DFT results

| formula | symmetry | system | theory | result | experimental value |
|---|---|---|---|---|---|
| cubic GdMnCu4 | F-43m, no. 216 | (100) face | DFT (r2SCAN) | surface energy 1.50 J/m2 | - |
| SrPt | P63/mmc | - | HSE06 with spin-orbit coupling | band gap by HSE06 with spin-orbit coupling 0.00 eV; inversion energy by HSE06 (negative if inverted) -1.84 eV; topological band gap by HSE06 0.00 eV | - |
| monoclinic NbMoSi4P8 | Pm, no. 6 | - | r2SCAN+D4 | formation energy -0.38 eV/atom | - |
| Zn2AlTaN4 | I-42m | temperature: 300 | Boltzmann equation in r2SCAN | mean lattice thermal conductivity in r2SCAN at 300 K 45.6 W/(m K); lattice thermal conductivity in its worst direction at 300 K by the Boltzmann equation in r2SCAN 42.77 W/(m K); ratio of the best direction's lattice thermal conductivity to the worst's at 300 K by the Boltzmann equation in r2SCAN 1.10; mean width of the phonons, as a share of their frequency, at 300 K by the Boltzmann equation in r2SCAN 0.81 %; share of the lattice thermal conductivity that is tunnelling between modes at 300 K by the Boltzmann equation in r2SCAN 0.29 % | - |
| monoclinic Si3As4 | C2/m, no. 12 | - | r2SCAN, harmonic | lowest optical phonon at Γ (negative if imaginary) by r2SCAN 20 cm⁻¹; highest phonon at Γ without the LO shift by r2SCAN 524 cm⁻¹; lowest phonon among the waves that double the cell (negative if imaginary) by r2SCAN 1 cm⁻¹; most imaginary phonon (negative, or 0 if there is none) by r2SCAN 0 cm⁻¹; top of the phonon spectrum by r2SCAN 524 cm⁻¹; mean phonon frequency by r2SCAN 242 cm⁻¹ | - |
| monoclinic Sc2SnS5 | C2/m, no. 12 | (201) face | DFT (r2SCAN) | surface energy 0.37 J/m2 | - |
| orthorhombic La3SbTe2 | Immm, no. 71 | - | r2SCAN+rVV10 | volume 34.2 Å³/atom | - |
| tetragonal AuHgCd | I4mm, no. 107 | - | r2SCAN+rVV10 | formation energy -0.07 eV/atom | - |
| orthorhombic MgVSiO4 | Pnma, no. 62 | - | r2SCAN+U | shear modulus 77 GPa; Young's modulus 194 GPa | - |
| ZrNb9 | P4/m | (501) surface | DFT (r2SCAN) | surface energy 2.38 J/m2 | - |
| cubic Li2CuSn | F-43m, no. 216 | - | DFT (r2SCAN) | volume 15.3 Å³/atom | volume = 15.49 Å³/atom (diffraction) |
| orthorhombic K4Ag2InAlAs4 | I222, no. 23 | - | DD-r2SCANH with spin-orbit coupling | excess of the least direct gap over the band gap by DD-r2SCANH 0.00 eV | - |